Calculated properties

When C28H12F4N4O2S2 [P-1] (at 3 GPa) is calculated with r2SCAN+D3(BJ) (remark: doubtful: the cell isn't fully relaxed), the calculated band gap is 0.37 eV.
We ran vdW-DF on Al$_4$Rh$_2$Fe [I4/mmm] and found that its calculated band gap is 0.00 eV.
When Cu$_3$Cr$_2$Ge [P6$_3$/mmc] is calculated with MS2 (remark: not the ground state), the calculated band gap is 0.00 eV.
When HfSn3S4Te4 [C2] is calculated with DFT-LDA, the calculated band gap is 0.00 eV.
When wurtzite GaAs (+3.6% shear strain between [0001] and [1-100]) is calculated with PBEsol+D3(BJ), the calculated band gap is 0.58 eV. As measured, unstrained GaAs (F-43m) has a band gap of 1.35 eV (direct).
We ran r2SCAN meta-GGA on NaInSe2 [I-42d] and found that its calculated band gap is 1.96 eV.
When LiSeAsS [Cm] is calculated with HSE03, the calculated band gap is 0.86 eV.
We ran GW (G₀W₀@HSE06) on ZnLi$_2$GeS$_4$ [Aem2] and found that its calculated band gap is 4.83 eV. When ZnLi2GeS4 (α, orthorhombic) is measured, the band gap is 4.07 eV.
When β-oxygen (O) is calculated with HSE06+D3 (remark: doubtful: the pseudopotential, basis or grid may have caused an error), the calculated band gap is 4.28 eV.
When Hg$_2$Au$_2$La [I4/mmm] is calculated with PBEsol+D3(BJ), the calculated band gap is 0.00 eV.
We ran BEEF-vdW on CrTa$_2$HfC$_3$ [R3m] and found that its calculated band gap is 0.00 eV.
When Rh$_3$Ta [P6$_3$/mmc] is calculated with SG4, the calculated band gap is 0.00 eV.
When Ni$_5$CoFeMn [Amm2] is calculated with HSE06 hybrid DFT, the calculated band gap is 0.00 eV.
We ran B3LYP on LiAcFeH6 [P3m1] (-1% uniaxial strain along [0001]) and found that its calculated band gap is 3.12 eV.
When In$_2$SiO [I-42d] is calculated with DFT-LDA, the calculated band gap is 0.00 eV.
We ran DD-r2SCANH on MgGeN$_2$ [R-3m] and found that its calculated band gap is 4.43 eV. In experiments on MgGeN2 (Pna21), the band gap is 4.28 eV (film, optical transmittance).
When PbRhSc$_3$Y$_3$Si [P-6] is calculated with HSE06 hybrid DFT, the calculated band gap is 0.00 eV.
When Ga$_4$Ag$_5$ [I4/mmm] is calculated with r2SCAN meta-GGA, the calculated band gap is 0.00 eV.
When Zn$_3$Hg$_3$SSe$_5$ [P3m1] (+2.4% biaxial strain in the (0001) plane) is calculated with HSE06 hybrid DFT, the calculated band gap is 0.63 eV.
We ran AM05 on ZnNiPt$_2$ [I4/mmm] (no spin) and found that its calculated band gap is 0.00 eV.
We ran DD-RSH-CAM on C20H8N2S4 [P21/c] and found that its calculated band gap is 3.63 eV.
We ran HSE06 hybrid DFT on Cu$_5$Au [P-62m] and found that its calculated band gap is 0.00 eV.
We ran DD-r2SCANH on Ga8Se5S3 [P3m1] and found that its calculated band gap is 2.36 eV.
We ran HSE06 hybrid DFT on Cd$_3$Sn$_2$Se$_4$Te [Imm2] and found that its calculated band gap is 0.79 eV.